Computed values

tetragonal Al3GaN4 [I-42m, tetragonal], -4.5% (100) biaxial strain, out-of-plane dimension fixed by GGA-PBE → energy relative to the unstrained cell 64.20 meV/atom, mean in-plane stress, positive in tension -22.79 GPa
cubic Cu2O [Pn-3m, cubic], [001] axis strained uniaxially by +1.5% by GGA-PBEsol → volume 12.6 Å³ per atom; vs experiment: unstrained Cu2O (Pn-3m): volume = 12.97 Å³/atom (diffraction)